DFT results

At the DFT (LDA) level, a nanosheet of 1T-hafnium diselenide (number of layers: 3) shows an ionization potential of 5.53 eV. According to DFT-PBE, Li2TaNbO6 (R3, rhombohedral) has a density of 5.541 g/cm³, a mean distance to the nearest neighbour of 1.960 Å, a lattice constant a of 5.250 Å, a lattice constant c of 14.45 Å, a mean distance from Nb to its 3 nearest neighbours of 1.901 Å and a mean distance from Ta to its 3 nearest neighbours of 1.916 Å. According to PET-OMAD-S (machine-learned potential), Sb4Se3Te3 (Cm, monoclinic) (remark: doubtful: it includes the strain energy of another functional's geometry) has a formation energy of -0.17 eV per atom. At the PET-OMat-S (machine-learned potential) level, a neutral Al interstitial in InGa2Al3N6 (P3m1) (48-atom cell, from the pure elements) shows a formation energy of 5.17 eV. According to DFT-PBEsol, η-AuSn4 (Ccce, orthorhombic) has a volume of 24.8 Å³ per atom. Experimentally, AuSn4 (Aea2) has a volume of 24.84 Å³/atom (diffraction). According to r²SCAN+rVV10, a nanosheet of GeSb2Te4 (GST124) (R3m, rhombohedral) (number of layers: 2) (remark: doubtful) has an electron affinity of 4.14 eV. According to DFT-HSE06, HfTi2VO8 (Pm, monoclinic) has a calculated gap between filled and empty levels of 2.741 eV and a largest spin moment on one atom of 0.970 μB. At the DFT-PBE level, the neutral Vac_Ge defect in Mg2SnGeO6 (R3, rhombohedral) (40 atoms/cell) shows a mean outward shift of the defect site's first shell of neighbours of 0.243 Å and a largest shift of a host atom of 0.299 Å. At the MACE-MPA-0 (machine-learned potential) level, CdMg2HgSTe3 (Pmm2) shows a bulk modulus of 37 GPa. According to LAK, HfTaAlC (P-3m1) has a density of states within about 0.4 eV of the Fermi level of 0.291 states/eV per atom. According to DFT-PBE, a (010)-oriented surface of In2ScAlN4 (Cm, monoclinic) (film thickness 5.2 Å) has a mean distance to the nearest neighbour of 1.965 Å, a distance between the film's outermost nuclei of 3.602 Å and a shortest distance between two atoms of 1.822 Å. At the DFT-PBEsol level, Si4SnGe3 (P-43m) shows a formation energy of 0.07 eV per atom. According to DFT-PBEsol, a (001)-oriented surface of rock salt hafnium nitride (film thickness 11.2 Å) has a density of states within about 0.2 eV of the Fermi level of 0.311 states/eV per atom. At the DFT-PBE level, the Fe_Zn defect (site 1 of 2) in Mg3CdZn2O6 (P3m1, trigonal) (1 out of 6) (remark: doubtful: the moment doesn't fit the electron count, so bands are partly filled on this k-mesh) shows a net spin moment of the cell of 4.18 μB and a largest spin moment on one atom of 3.399 μB. According to DFT-PBEsol, the As_O defect in wurtzite zinc oxide (P6_3mc, hexagonal) (1 out of 18) has a lattice constant a of 3.266 Å, a lattice constant c of 5.332 Å, a mean distance from the doped site to its 4 nearest neighbours of 2.320 Å and a change in volume per atom of 3.833 %. At the DFT-PBE level, the neutral Vac_Ca defect (next to 2 C, 6 Ca and 12 Si) in Ca2Si3C (R32, rhombohedral) (24-atom supercell, referenced to the pure elements) shows a formation energy of 2.12 eV. At the DFT-r2SCAN level, a (10-11)-oriented surface of GeSb2Se2Te2 (R-3m, rhombohedral) (film thickness 10.6 Å) shows a surface energy of 0.11 J/m². At the DFT-PBEsol level, the neutral Vac_Zn defect in MgZnSiO4 (I2_12_12_1, orthorhombic) (28 atoms/cell) shows a mean outward shift of the defect site's first shell of neighbours of 0.171 Å and a largest shift of a host atom of 0.370 Å. At the HSE06@PBE level, a (100)-oriented surface of HInO2 (Pmn2_1, orthorhombic) (film thickness 10.0 Å) shows a calculated band gap of 3.04 eV. Experiment gives HInO2 (Pmn21) an optical gap of 3.7 eV (at an unstated temperature, by diffuse reflectance, on a powder). According to rev-vdW-DF2, the P_S defect in WMoSTe3 (P3m1, trigonal) (1 out of 4) has a substitution energy of 1.22 eV. According to DFT (LDA), a nanosheet of 2H graphite (carbon) (1L) (remark: doubtful) has a work function of 4.55 eV. In the lab, C (graphene monolayer, P63/mmc) shows a work function of 4.4 eV (monolayer, UPS). At the rev-vdW-DF2 level, a (001)-oriented surface of Sr2PdO3 (Immm, orthorhombic) (film thickness 12.7 Å) shows a calculated band gap of 0.28 eV. According to HSE06@PBE, a nanosheet of Sn3ZnO4 (Pmm2, orthorhombic) (number of layers: 2) (remark: doubtful) has an electron affinity of 2.71 eV. At the PBE0@PBE level, a nanosheet of GaSe (gallium selenide) shows a calculated band gap of 3.68 eV. According to DFT-r2SCAN, the (100) surface of W2MoGe2Si4 (Fmm2) (9.2 Å film) has a work function of 4.30 eV. At the DFT-PBEsol level, ilmenite TiFeO3 shows a lattice constant a of 5.020 Å and a lattice constant c of 13.86 Å. In the lab, it shows a = 5.09, c = 14.06 Å (E2_2). At the SevenNet-l3i5 (machine-learned potential) level, zinc blende gallium phosphide shows a volume of 20.9 Å³ per atom. As measured, it has a volume of 20.24 Å³/atom (diffraction). At the BLYP level, spinel cadmium stannate shows a volume of 15.2 Å³ per atom. When Cd2SnO4 (Pbam) is measured, the volume is 12.51 Å³/atom (diffraction). According to PBE+D3(BJ), TaNbPt2SSe7 (Pm) has a formation energy of -0.54 eV per atom. At the WC level, a (11-20)-oriented surface of MgHgZn2O4 (P3m1, trigonal) (film thickness 8.4 Å) shows an electron affinity of 4.44 eV. According to SevenNet-l3i5 (machine-learned potential), the neutral Vac_Ti defect in GeTiO4 (F-43m, cubic) (24-atom supercell, referenced to the pure elements) has a formation energy of 16.25 eV. According to DFT-PBEsol, the neutral N_i defect in In4CN3 (Pm-3m, cubic) (32 atoms/cell) (remark: doubtful) has a density of states within about 0.4 eV of the Fermi level of 0.237 states/eV per atom.